orthorhombic ordered Ge<sub>0.6</sub>Si<sub>0.4</sub> (space group Imm2, orthorhombic) by SOGGA -> theoretical maximum gap around the Fermi energy 0.256 eV, theoretical E<sub>gap</sub> (HOMO-LUMO) 0.256 eV [experiment: Ge0.6Si0.4 (alloy, amorphous): optical gap 1.53 eV (film, hydrogenated (about 10 at.% H), E04 gap (absorption 10^4 cm-1), photothermal deflection spectroscopy)]
monoclinic Ag<sub>3</sub>Cd<sub>2</sub>BiO<sub>6</sub>(010) surface (space group C2/m, monoclinic), 5.1 Å film by HSE (remark: doubtful: this k-mesh is coarse for a metal) -> ionization energy 5.67 eV
tetragonal Cd<sub>2</sub>Hg<sub>2</sub>ZnTe<sub>5</sub>(100) surface (space group I-4m2, tetragonal), 6.8 Å film by GGA-PBEsol -> surface formation energy 0.26 J/m²
monoclinic Mg<sub>4</sub>Ti<sub>2</sub>SiGeN<sub>8</sub> (space group Pm, monoclinic) by HSE -> theoretical band-gap energy 3.94 eV
tetragonal YNpSb<sub>2</sub>(110) surface (space group P4/mmm, tetragonal), 6.1 Å film by WC -> magnetic moment per atom 0.99 μB/atom
tetragonal Ru<sub>2</sub>NiAl<sub>3</sub> (space group P4/mmm, tetragonal) by r²SCAN -> formation energy per atom -0.73 eV/atom
rhombohedral Cd<sub>6</sub>HgS<sub>5</sub>Se<sub>2</sub> (space group R3m, rhombohedral), neutral Se vacancy (VSe) (next to 1 Cd and 3 Hg), 42-atom cell, from the pure elements by r2SCAN+D3(BJ)-ATM+SOC (remark: doubtful: it includes the strain energy of another functional's geometry) -> formation energy 1.89 eV
orthorhombic RbH<sub>2</sub>OF (space group Pnma, orthorhombic), Br dopant on a F site (BrF), 1 in 8 by GGA-PBEsol -> energy of substitution 2.41 eV
CsNiC3N3S3 (space group P21/c) by GGA-PBEsol -> maximum site-projected spin moment 1.423 μ_B
cubic LiMoOsAl(110) surface (space group F-43m, cubic), 10.6 Å film by vdW-DF-cx -> electron work function 3.81 eV
monoclinic Sc<sub>4</sub>ZrRh(110) surface (space group C2/m, monoclinic), 12.6 Å film by PET-OMat-S (machine-learned potential) -> surface formation energy 1.35 J/m²
tetragonal Ta<sub>4</sub>Cr(100) surface (space group I4/m, tetragonal), 7.2 Å film by HSE (remark: doubtful: it includes the strain energy of another functional's geometry) -> surface formation energy 3.27 J/m²
monoclinic Ba<sub>3</sub>Ag<sub>2</sub>Sn<sub>2</sub>(010) surface (space group C2/m, monoclinic), 9.9 Å film by AM05 (remark: doubtful: it includes the strain energy of another functional's geometry) -> surface formation energy 0.69 J/m²
Zr2PdZn2 (space group P4/mbm), (101) surface, 10.0 Å film by GGA-PBEsol -> surface formation energy 1.87 J/m²
tetragonal VMnNi<sub>14</sub> (space group P4/mmm, tetragonal), neutral B interstitial defect (B<sub>i</sub>), 32-atom cell, from the pure elements by SevenNet-l3i5 (machine-learned potential) -> formation energy -0.45 eV
orthorhombic Pd<sub>2</sub>B(110) surface (space group Pnnm, orthorhombic), 6.9 Å film by r2SCAN+SOC -> electron work function 4.36 eV
CuF3 (space group C2/m), sheet, 1 layer by HSE06+D3 -> ⟨d<sub>NN</sub>⟩ 1.896 Å, z<sub>max</sub> − z<sub>min</sub> of the atomic positions 2.041 Å, length of lattice vector a 5.013 Å
trigonal Na<sub>2</sub>Nb<sub>2</sub>Se<sub>3</sub>S (space group P3m1, trigonal) by PET-OMAD-S (machine-learned potential) -> elastic stiffness constant C<sub>44</sub> 37.07 GPa, Poisson's ratio (Hill) 0.249, polycrystalline longitudinal elastic wave velocity v<sub>l</sub> 4.752 km/s, transverse sound velocity v<sub>t</sub> of the polycrystalline aggregate 2.747 km/s, elastic Debye temperature θ<sub>D</sub> 338.0 K
UCu5 (space group F-43m), neutral Cu-on-U antisite, 24-atom cell by AM05 (remark: doubtful: the cells may be in different spin or electronic states, so their differences needn't come from the stated change) -> cell spin magnetic moment 4.993 μ_B
Fe<sub>2</sub>Pd<sub>6</sub>Ag, (001) slab, about 8 Å thick (on the ordered crystal's own axes), with Ni for the outermost Fe by GGA-PBEsol -> magnetic moment per atom 0.42 μB/atom
hexagonal Ni<sub>3</sub>In (space group P6<sub>3</sub>/mmc, hexagonal) by HSE -> mean density of states in a window of roughly ±0.4 eV centred on E<sub>F</sub> 0.367 states/eV per atom, spin polarization near the Fermi level -34.77 %, maximum site-projected spin moment 0.671 μ_B
Ca8PtIn2 (space group C2/m), (001) surface, 20.2 Å film by AM05 -> mean density of states in a window of roughly ±0.2 eV centred on E<sub>F</sub> 0.896 states/eV per atom
orthorhombic VPtB(001) surface (space group Cmcm, orthorhombic), 7.3 Å film by mBEEF (remark: doubtful: it includes the strain energy of another functional's geometry) -> surface formation energy 2.92 J/m²
tetragonal Rb<sub>2</sub>FeH<sub>4</sub> (space group I4/mmm, tetragonal) by HSE12s -> magnetic moment per atom 0.29 μB/atom
Ti5In3 (space group Cmmm), neutral In vacancy (next to 2 In and 10 Ti), 32-atom cell, In-rich by GGA-PBEsol -> formation energy 2.81 eV
tetragonal BeCd<sub>3</sub>Te<sub>4</sub> (space group I-42m, tetragonal) by vdW-DF3-opt2 (remark: doubtful: it includes the strain energy of another functional's geometry) -> formation energy per atom -0.36 eV/atom
cubic Ca<sub>3</sub>Ru<sub>4</sub>Ge<sub>4</sub> (space group I-43m, cubic), Zn dopant on a Ge site (ZnGe), 1 in 12 by GGA-PBEsol -> energy of substitution 1.65 eV
MgLaYAg (space group P4mm), (110) surface, 7.9 Å film by GGA-PBEsol -> electron work function 3.33 eV
monoclinic La<sub>5</sub>YIn<sub>6</sub> (space group C2/m, monoclinic), neutral La vacancy (VLa) (site 1 of 3), 24-atom cell, from the pure elements by r2SCAN+SOC (remark: doubtful: it includes the strain energy of another functional's geometry) -> formation energy 2.00 eV
orthorhombic tantalum diselenide (TaSe<sub>2</sub>) (space group Cmce, orthorhombic) by rVV10 -> atomic volume 22.9 Å^3/atom [experiment: TaSe2 (P63/mmc): volume 21.75 Å³/atom (diffraction)]
tetragonal LiFeCl<sub>4</sub> (space group I-4, tetragonal) by r²SCAN -> magnetic moment per atom 0.83 μB/atom
BaPd6Ge4 (space group P-6m2), Sn substituting for Ge (9-fold site), 1 in 12 by SG4 -> mean density of states in a window of roughly ±0.4 eV centred on E<sub>F</sub> 0.444 states/eV per atom